| Formula | Symmetry | System | Method | Result | measured |
|---|---|---|---|---|---|
| Ba2SrZn2P4 | C2/m, monoclinic | - | an optimally tuned hybrid with spin-orbit coupling | calculated band gap 0.58 eV | - |
| YCo2B2 | I4/mmm | (103) surface, no spin | DFT (r2SCAN) | surface formation energy 2.23 J/m^2 | - |
| YNbGe | P4/nmm, tetragonal | - | DFT (r2SCAN) | crystal density 6.63 g/cm^3; energy relative to competing phases -35 meV atom⁻¹; electronic DOS g(E_F) 0.32 per eV per atom | - |
| MnSn4(001) surface | I4/mmm, tetragonal | - | r2SCAN+rVV10 | surface formation energy 0.77 J/m^2 | - |
| Zr3V4Fe2 | P-1, triclinic | - | DFT (r2SCAN) | crystal density 6.79 g/cm^3; energy relative to competing phases 1 meV atom⁻¹; atomization energy per atom 5.08 eV per atom; electronic DOS g(E_F) 0.79 per eV per atom | - |
| cubic cesium calcium tribromide | - | - | AFQMC on cohesion (with the RPA's size correction) | cohesive energy from auxiliary-field quantum Monte Carlo 3.646 eV per atom; correlation share of E_coh 24 % | - |
| MgCdTe2 | P-4m2 | - | r2SCAN+rVV10 | shear modulus G 13 GPa; Young's modulus 36 GPa | - |
| Ba2AgO3 | Immm, orthorhombic | - | hybrid DFT (HSE06) | heat of formation -1.80 eV per atom | - |
| TiSnO4 | Cmmm | - | DFT (r2SCAN) | calculated band gap 2.21 eV | - |
| Gd3SbO3 | C2/m, monoclinic | - | DFT (r2SCAN) | cell volume per atom 19.3 Å³/atom | volume 19.30 Å³/atom (293 K, diffraction) |
| KSrPS4 | Pnma, orthorhombic | - | r2SCAN+rVV10 | crystal density 2.63 g/cm^3; energy relative to competing phases -17 meV atom⁻¹; atomization energy per atom 4.05 eV per atom | - |
| CuMg2InS4 | I-42m, tetragonal | - | r2SCAN+rVV10 | magnetization M 0.00 μ_B/atom | - |
| Mg3Ni | P42/mnm | (102) surface, no spin | DFT (r2SCAN) | surface formation energy 1.08 J/m^2 | - |
| Rb2AlH4F | P4/mmm, tetragonal | - | AFQMC on cohesion (against r2SCAN) | ΔE_coh (AFQMC − DFT) 0.01 eV per atom | - |
| MnNi3(112) surface | I4/mmm, tetragonal | - | DFT (r2SCAN) | surface formation energy 2.35 J/m^2 | - |
| Ti3Se | I-4, tetragonal | - | DFT (r2SCAN) | crystal density 5.69 g/cm^3; energy relative to competing phases -1 meV atom⁻¹; atomization energy per atom 4.85 eV per atom; electronic DOS g(E_F) 0.77 per eV per atom | - |